Computed values

We ran GGA-PBE on AuCdPb8 in C222 and found that its density of states at the Fermi level is 0.448 states/eV per atom.
When Ti2S3O in Amm2, #38 (uniaxial strain ε = +1.6% along [010]) is calculated with r²SCAN, the density of states at the Fermi level is 0.065 states/eV per atom.
We ran GGA-PBE on hexagonal close-packed Ni (remark: doubtful) and found that its density of states at the Fermi level is 2.275 states/eV per atom.
We ran GGA-PBE on MoWSb2 in P-3m1 and found that its density of states at the Fermi level is 0.464 states/eV per atom.
When CdGeS2 in I4/mcm (+1.2% biaxial strain in the (001) plane) is calculated with revTPSS, the density of states at the Fermi level is 0.356 states/eV per atom.
We ran GGA-PBEsol on Ti2NiSn in Ama2, #40 (in the unit cell of Mn2NiSn) and found that its density of states at the Fermi level is 0.811 states/eV per atom.
We ran GGA-PBE on ThCr2Si2-type BaNi2As2 (uniaxial strain ε = +2% along [001]) and found that its density of states at the Fermi level is 0.793 states/eV per atom, its energy relative to the unstrained cell is 0.832 meV/atom and its uniaxial stress, positive in tension is 0.664 GPa.
We ran LDA (VWN) on Ta3Pt3Ge2Si in P-6, #174 and found that its density of states at the Fermi level is 0.597 states/eV per atom.
We ran SCAN on FeCoZnSi in F-43m, #216 (9 GPa) and found that its density of states at the Fermi level is 0.528 states/eV per atom, its mean Fermi velocity is 3.852 10⁵ m/s, its spin polarisation near the Fermi level is -53.98 % and its largest spin moment on one atom is 2.650 μB.
When HfNbN2 in P3m1, #156 (in the unit cell of TiNbN2) is calculated with GGA-PBE, the density of states at the Fermi level is 0.667 states/eV per atom and the mean Fermi velocity is 3.174 10⁵ m/s.
We ran r²SCAN on Cu in Fm-3m and found that its density of states at the Fermi level is 0.277 states/eV per atom and its mean Fermi velocity is 11.81 10⁵ m/s.
When Ni6BGa2 in P-62m, #189 is calculated with r²SCAN, the density of states at the Fermi level is 0.622 states/eV per atom.
When Bi2SbS3 in P-3m1, #164 is calculated with LDA (remark: doubtful), the density of states at the Fermi level is 0.525 states/eV per atom.
In experiments on MnPd (P4/mmm), the ordered moment is 4.4 μB (for Mn, neutron diffraction). We ran RPBE on MnPd in P-6m2 (remark: not the ground state) and found that its density of states at the Fermi level is 0.517 states/eV per atom, its spin polarisation near the Fermi level is -36.33 %, its largest spin moment on one atom is 3.916 μB and its energy relative to the CsCl type structure is 164.5 meV/atom.
When MgB2 (P6/mmm) is measured, the shear modulus is 115.6 GPa (polycrystal, 295 K, resonant ultrasound spectroscopy) and the Young's modulus is 273.5 GPa (ceramic, resonant ultrasound spectroscopy). When AlB2-type MgB2 in P6/mmm is calculated with LDA, the density of states at the Fermi level is 0.232 states/eV per atom, the mean Fermi velocity is 8.451 10⁵ m/s, the shear modulus (Hill average) is 130.5 GPa, the Young's modulus (Hill average) is 308.2 GPa, the elastic constant C11 is 454.1 GPa and the elastic constant C12 is 59.12 GPa.
When TiNbO4 in Cmmm, #65 is calculated with rSCAN, the density of states at the Fermi level is 0.601 states/eV per atom.
We ran WC on HfMoP2 in Imm2, #44 (uniaxial strain ε = -3.6% along [100]) and found that its density of states at the Fermi level is 0.174 states/eV per atom and its mean Fermi velocity is 3.223 10⁵ m/s.
When WSbI in P-6m2 (on the lattice of WAsI) is calculated with rev-vdW-DF2, the density of states at the Fermi level is 0.933 states/eV per atom.
When PtNiSi2 in Pmc21 (-2.25% biaxial strain in the (001) plane, other dimensions held) is calculated with RPBE, the density of states at the Fermi level is 0.224 states/eV per atom.
When TiSiS2 in Pmm2, #25 (uniaxial strain ε = +1.5% along [100]) is calculated with TPSS, the density of states at the Fermi level is 0.186 states/eV per atom and the mean Fermi velocity is 4.343 10⁵ m/s.
We ran revTPSS on YPb2 in P6/mmm, #191 (remark: doubtful) and found that its density of states at the Fermi level is 0.593 states/eV per atom.
We ran GGA-PBE on TaVO4 in Cmmm, #65 (+1.6% (001) biaxial strain) and found that its density of states at the Fermi level is 0.412 states/eV per atom, its spin polarisation near the Fermi level is 92.81 %, its largest spin moment on one atom is 1.757 μB and its mean in-plane stress, positive in tension is 5.532 GPa.
We ran RPBE on Li2PdIn in F-43m, #216 (uniaxial strain ε = +2% along [111]) and found that its density of states at the Fermi level is 0.397 states/eV per atom, its mean Fermi velocity is 8.534 10⁵ m/s, its energy relative to the unstrained cell is 2.151 meV/atom and its uniaxial stress, positive in tension is 1.687 GPa.
We ran GGA-PBE on Sn4CuAu3 in P-3m1, #164 (+2% (0001) biaxial strain) and found that its density of states at the Fermi level is 0.358 states/eV per atom, its energy relative to the unstrained cell is 6.920 meV/atom and its mean in-plane stress, positive in tension is 2.532 GPa.
We ran LDA (VWN) on VN in P4/nmm, #129 (8 GPa) and found that its density of states at the Fermi level is 0.764 states/eV per atom and its mean Fermi velocity is 4.561 10⁵ m/s.
When Zr3O in R-3c, #167 is calculated with GGA-PBE, the density of states at the Fermi level is 0.392 states/eV per atom.
We ran r²SCAN on Rb2VPAs in Immm (at 4.5 GPa) and found that its density of states at the Fermi level is 0.384 states/eV per atom, its spin polarisation near the Fermi level is 22.36 % and its largest spin moment on one atom is 1.929 μB.
We ran LDA+SOC on PrN in Fm-3m, #225 and found that its density of states at the Fermi level is 4.867 states/eV per atom, its mean Fermi velocity is 0.505 10⁵ m/s and its largest spin moment on one atom is 1.698 μB.
When ScAuNAs in R3m (at 3 GPa) is calculated with LDA, the density of states at the Fermi level is 0.551 states/eV per atom and the mean Fermi velocity is 5.217 10⁵ m/s.
We ran revPBE on hexagonal WC in P-6m2, #187 and found that its density of states at the Fermi level is 0.140 states/eV per atom.
When BaMnPbSb in Imm2, #44 is calculated with GGA-PBE, the density of states at the Fermi level is 0.668 states/eV per atom, the spin polarisation near the Fermi level is 0.78 % and the largest spin moment on one atom is 3.792 μB.
We ran GGA-PBE on HfCoVSi2 in I-4m2, #119 and found that its density of states at the Fermi level is 0.603 states/eV per atom, its spin polarisation near the Fermi level is -13.09 % and its largest spin moment on one atom is 0.804 μB.